crystal & space group & case & experimental value & theory & remark & result \\
\hline
wurtzite CdS & P63mc & - & C33 91.83 GPa (hexagonal, single crystal, 298 K), C44 15.04 GPa (wurtzite), C66 16.3 GPa (300 K) & MS2 & - & elastic stiffness constant C$_{33}$ 90.4 GPa; elastic stiffness constant C$_{44}$ 14.4 GPa; elastic stiffness constant C$_{66}$ 16.0 GPa \\
Ba2 In1 Te5 Y1 & Cmc2$_{1}$ & - & a = 4.514, b = 20.087, c = 14.093 Å (153 K, diffraction, on the paper's own axes) & vdW-DF3-opt2 & - & lattice constant a 4.542 Å; b 20.105 Å; length of lattice vector c 14.069 Å \\
Cl1 O8 Pb2 Se2 V1 & P2$_{1}$ & with r2SCAN cell and atomic positions & Cl1 O8 Pb2 Se2 V1 (monoclinic): band gap 2.41 eV & CAM-B3LYP & - & calculated bandgap energy 5.37 eV \\
C40 NbSi2 & P6222 & - & - & HSEsol & - & net spin moment 0.00 μB per atom \\
zircon-type LuPO4 & I41/amd & - & C33 382 GPa (Brillouin scattering), C44 84.6 GPa (Brillouin scattering), C66 21.7 GPa (Brillouin scattering) & r²SCAN+D4 & - & elastic stiffness constant C$_{33}$ 402 GPa; elastic stiffness constant C$_{44}$ 88.1 GPa; elastic stiffness constant C$_{66}$ 23.6 GPa \\
half-Heusler HfNiSn & F$\bar{4}$3m & - & - & HSE06+D3 & - & calculated lowest direct bandgap 1.49 eV \\
MoSi2-type Hf2Cu & I4/mmm & - & - & r²SCAN+rVV10 & - & cohesive energy per atom 5.99 eV per atom \\
fangite (Tl$_{3}$AsS$_{4}$) & - & - & band gap 1.8 eV & r²SCAN+D3 & D3 may have made this false & calculated bandgap energy 1.94 eV \\
As2 O5 & P2$_{1}$2$_{1}$2$_{1}$ & - & a = 4.626, b = 8.45, c = 8.646 Å (diffraction, on the paper's own axes) & r²SCANh & - & lattice constant a 4.628 Å; b 8.450 Å; length of lattice vector c 8.667 Å \\
rock-salt AgF & Fm$\bar{3}$m & - & zone-centre TO phonon 5.1 THz (NaCl structure) & rVV10 & - & ω$_{TO}$(Γ) 187 cm^-1 \\
perovskite PrScO$_{3}$ & - & - & - & DFT (r2SCAN) & - & optical dielectric constant 4.55 \\
CsCl-type CsBr & Pm$\bar{3}$m & - & highest zone-centre phonon 76.39 cm⁻¹ (measured phonon dispersion) & LAK & without LO-TO splitting & maximum zone-center phonon frequency (no LO-TO splitting) 76 cm^-1 \\